First-principles data

SnGa<sub>2</sub>Co<sub>2</sub> [No. 164]
functional: r²SCAN
ΔE<sub>f</sub>: -0.04 eV per atom

GaAu<sub>3</sub>Mg<sub>4</sub> [No. 123]
functional: r²SCAN
ΔE<sub>f</sub>: -0.49 eV per atom

In<sub>3</sub>Se<sub>4</sub> [No. 166]
functional: r2SCAN+rVV10+SOC
ΔE<sub>f</sub>: -0.66 eV per atom

Fe<sub>6</sub>GeGa [No. 187]
functional: SevenNet-0 (machine-learned potential)
ΔE<sub>f</sub>: -0.18 eV per atom

Mg5In [Amm2]
functional: HSE
remark: doubtful: it includes the strain energy of another functional's geometry
ΔE<sub>f</sub>: -0.04 eV per atom

Mg<sub>2</sub>Fr<sub>4</sub>SeS<sub>3</sub> [No. 8]
functional: GGA-PBEsol
ΔE<sub>f</sub>: -1.24 eV per atom

B<sub>2</sub>PAs [No. 122]
functional: HSE
ΔE<sub>f</sub>: -0.30 eV per atom

Pd<sub>2</sub>PtY<sub>3</sub>Mg<sub>3</sub> [No. 189]
functional: LDA
remark: doubtful: it includes the strain energy of another functional's geometry
ΔE<sub>f</sub>: -0.76 eV per atom

titanite-type AlCaSiO<sub>4</sub>F
functional: GGA-PBEsol
ΔE<sub>f</sub>: -3.22 eV per atom
measured: formation enthalpy -2728 kJ/mol (298.15 K, thermodynamic retrieval using the calorimetric entropy)

BaSi [No. 62]
functional: SevenNet-0 (machine-learned potential)
ΔE<sub>f</sub>: -0.46 eV per atom
measured: BaSi (Cmcm): formation enthalpy -100 kJ/mol, or -0.519 eV per atom (give or take 0.03, by Knudsen effusion)

Au3Ag [P63/mmc]
functional: GGA-PBEsol
ΔE<sub>f</sub>: -0.04 eV per atom

ScTe<sub>2</sub> [No. 71]
functional: BEEF-vdW
remark: doubtful: it includes the strain energy of another functional's geometry
ΔE<sub>f</sub>: -0.92 eV per atom

Hf<sub>3</sub>SiC [No. 63]
functional: BEEF-vdW
remark: doubtful: it includes the strain energy of another functional's geometry
ΔE<sub>f</sub>: -0.81 eV per atom

NiCo<sub>4</sub> [No. 87]
functional: rev-vdW-DF2
remark: doubtful: it includes the strain energy of another functional's geometry
ΔE<sub>f</sub>: 0.01 eV per atom

Cs$_3$RbTeSSe$_4$ [Cm]
functional: MS0
ΔE<sub>f</sub>: -0.94 eV per atom

NiSb2O6 [P42/mnm]
functional: r²SCAN
ΔE<sub>f</sub>: -1.52 eV per atom

MoSc<sub>2</sub>Si<sub>2</sub> [No. 127]
functional: r²SCAN
ΔE<sub>f</sub>: -0.70 eV per atom

MoTaSi [No. 62]
functional: SevenNet-l3i5 (machine-learned potential)
ΔE<sub>f</sub>: -0.53 eV per atom

perovskite-type CdGeO<sub>3</sub>
functional: LDA
remark: doubtful: it includes the strain energy of another functional's geometry
ΔE<sub>f</sub>: -1.73 eV per atom

Ga7AlP4As4 [R3m]
functional: GGA-PBEsol
ΔE<sub>f</sub>: -0.37 eV per atom

Sc<sub>4</sub>BBi<sub>2</sub> [No. 139]
functional: GGA-PBEsol
ΔE<sub>f</sub>: -0.67 eV per atom

Zr<sub>2</sub>La<sub>2</sub>GeO<sub>9</sub> [No. 12]
functional: MACE-MPA-0 (machine-learned potential)
ΔE<sub>f</sub>: -3.21 eV per atom

Ti<sub>2</sub>MgCaO<sub>6</sub> [No. 31]
functional: LDA
remark: doubtful: it includes the strain energy of another functional's geometry
ΔE<sub>f</sub>: -3.37 eV per atom

NiCu<sub>2</sub>GeO<sub>5</sub> [No. 12]
functional: GGA-PBEsol
remark: doubtful
ΔE<sub>f</sub>: -0.92 eV per atom

CaPb2 [Pnma]
functional: PET-MAD-S 1.6 (machine-learned potential)
ΔE<sub>f</sub>: -0.43 eV per atom

TaO2 [I41/a]
functional: r²SCAN
ΔE<sub>f</sub>: -2.85 eV per atom

GaIn<sub>5</sub>N<sub>2</sub>As<sub>4</sub> [No. 8]
functional: GGA-PBEsol
ΔE<sub>f</sub>: 0.05 eV per atom

NbTa<sub>3</sub>N<sub>5</sub> [No. 8]
functional: MS1
remark: doubtful: it includes the strain energy of another functional's geometry
ΔE<sub>f</sub>: -1.03 eV per atom

Pd<sub>3</sub>Sc<sub>2</sub>Y [No. 123]
functional: GGA-PBEsol
ΔE<sub>f</sub>: -0.88 eV per atom

GaCu<sub>2</sub>Ni<sub>3</sub> [No. 65]
functional: r²SCAN
ΔE<sub>f</sub>: -0.14 eV per atom

HfZr2Ga2 [P4/mbm]
functional: r²SCAN
ΔE<sub>f</sub>: -0.60 eV per atom

AgKCl<sub>3</sub> [No. 15]
functional: SevenNet-l3i5 (machine-learned potential)
remark: doubtful: it relaxed to a cell whose proportions differ from the given one's by over 8%
ΔE<sub>f</sub>: -1.06 eV per atom